Mn₅Sr₅O₁₄ (P3̄m1, trigonal) by PBE+U => net spin moment 0.71 Bohr magnetons per atom
AlCo₃ (P3̄m1, trigonal) by DFT-PBEsol => net spin moment 0.00 Bohr magnetons per atom
LiGeVO₄ (Cmcm, orthorhombic) by PBE+U => net spin moment 0.00 Bohr magnetons per atom
VCdAuF₆ (P3̄1c, trigonal) by PBE+U => net spin moment 0.22 Bohr magnetons per atom
rhombohedral chromium(III) bromide, uniaxial strain ε = -1.5% along [11̄00] by WC => net spin moment 0.75 Bohr magnetons per atom; vs expt.: unstrained CrBr3 (layered rhombohedral, R-3): saturation moment per atom = 0.75 μB (magnetization)
Mn6SnGeC2 (P4/mmm) by PW91 => net spin moment 0.63 Bohr magnetons per atom; vs expt.: MnSn0.166667Ge0.166667C0.333333 (alloy, Pm-3m): saturation moment per atom = 0.144 μB (1.8 K, isothermal magnetization M(H))
Ni₂MnFe₄ (R3̄m, rhombohedral) by AM05 => net spin moment 2.02 Bohr magnetons per atom
Cr₃La₅P (P6₃/mcm, hexagonal) by DFT-PBE => net spin moment 1.29 Bohr magnetons per atom